Computed values

Compound  Space group  experiment  Method  Mean atomic volume [Å^3/atom]
Fe5CoB2  C2/m  -  DFT (r2SCAN)  10.0
MnF3  Pm-3m  MnF3 (C2/c): volume = 12.55 Å³/atom (diffraction)  DFT (r2SCAN)  14.0
GdMgCu2  Fm-3m  -  DFT (r2SCAN)  18.4
double perovskite Cs2InSbCl6  -  -  HSEsol  34.3